DFT results

At the WC level, Y(Ca) in CaC2N2S2 in C2/c, no. 15 (with 25% yttrium) (remark: doubtful) shows a cell spin magnetic moment of 0.333 μ_B and a maximum spin magnetic moment on a single atom of 0.044 μ_B.
According to DFT-PBEsol, NaLi2Nb3Rh3In3 in Imm2 has a B_0 of 145 GPa.
At the DFT-PBEsol level, the (110) face of Zr4Zn3Al in P4/mmm, no. 123 (thickness t = 4.3 Å) shows a surface energy γ of 1.77 J/m^2.
According to DFT-PBEsol, the (10-10) face of Rb2LiCrBr6 in P-3m1, no. 164 (thickness t = 18.9 Å) has an electron affinity (EA) of 3.76 eV.
According to DFT-PBEsol, neutral V(Te) in K3NbSeTe3 in R3m, no. 160 (32-site supercell) has a cell spin magnetic moment of 1.995 μ_B and a maximum spin magnetic moment on a single atom of 1.085 μ_B.
According to PET-MAD-S 1.6 (machine-learned potential), neutral V(Pt) (site 3 of 4) in ordered Zr0.25Ti0.75PtSi in Pm, no. 6 (24-atom host supercell, chemical potentials taken from the elemental phases) has a formation energy E_f of 2.99 eV.
In experiments on GaSb (zincblende, F-43m), the band gap is 0.7 eV (300 K). According to DFT-HSE06, GaSb in P4_2/mnm, no. 136 has a theoretical min. direct gap of 0.779 eV.
At the DFT-PBEsol level, the (110) face of CaZn in Pm-3m, no. 221 (thickness t = 10.2 Å) shows a theoretical E_g of 0.00 eV.
At the DFT-HSE06 level, a (100) film of SrMnRhGe2 (about 8 Å thick, with Fe for the outermost Mn) shows a near-Fermi-level density of states (DOS, window half-width ≈ 0.2 eV) of 0.304 states/eV per atom, a spin polarization around the Fermi energy of 12.84 % and a maximum spin magnetic moment on a single atom of 3.860 μ_B.
According to DFT-PBEsol, neutral Cu(Zr) in Zr4CuGa in I422, no. 97 (24-site supercell) has a near-Fermi-level density of states (DOS, window half-width ≈ 0.4 eV) of 0.977 states/eV per atom.
According to HISS+SOC, a (010) thin film of Tl2Se5 (thickness t ≈ 12 Å) has an electron affinity (EA) of 4.19 eV.
According to DFT-HSE06, Lu(Sc) in ScRh4 in C2/m, no. 12 (sublattice concentration 1/6) (remark: doubtful: it includes the strain energy of another functional's geometry) has a ΔE_sub of 0.45 eV.
At the DFT-PBEsol level, the (100) face of Zr2TiO6 in P4_2/mnm, no. 136 (thickness t = 9.5 Å) shows a valence band maximum below the vacuum level of 7.54 eV.
According to optPBE-vdW, Na(Ag) (site 1 of 2) in Rb2Ag2GeS4 in C2/c, no. 15 (sublattice concentration 1/8) (remark: doubtful: it includes the strain energy of another functional's geometry) has a ΔE_sub of -1.46 eV.
According to EAM (force field), W5Ag in Cmmm has a cell volume per atom of 16.4 Å3/atom.
According to DFT-PBEsol, Se(I) in a sheet of SrHI (sublattice concentration 1/8) has a valence band maximum below the vacuum level of 6.05 eV.
According to DFT-PBEsol, Au2SnBi in P-6m2, no. 187 has a ΔE_f of -0.12 eV/atom.
According to vdW-DF, the (11-20) face of LaYNi4Sn2 in P-6m2, no. 187 (thickness t = 6.5 Å) (remark: doubtful: it includes the strain energy of another functional's geometry) has a surface energy γ of 1.30 J/m^2.
According to DFT-r2SCAN, Zr(W) (12-fold site) in beta-W (sublattice concentration 1/32) has a ΔE_sub of 1.34 eV.
At the DFT-r2SCAN level, Zn2Pt16Si9 in P1, no. 1 (distant pair) shows a near-Fermi-level density of states (DOS, window half-width ≈ 0.4 eV) of 0.234 states/eV per atom.
At the rev-vdW-DF2 level, the (110) face of Ta5Ru in P4/mmm, no. 123 (thickness t = 4.5 Å) (remark: doubtful: it includes the strain energy of another functional's geometry) shows a surface energy γ of 2.86 J/m^2.
At the DFT-PBEsol level, a (001) thin film of YAl (thickness t ≈ 11 Å) shows a work function of 3.48 eV.
At the DFT (LDA) level, the (11-20) surface of BaRhCu2 in R3m (6.4 Å film) shows a work function of 2.86 eV.
At the DFT-PBEsol level, Sr5Ca3Ni2S12 in R32 (remark: doubtful: the gap is so narrow that the bands may be inverted) shows a harmonic average of the effective mass of holes over crystal directions of 0.710 m_0.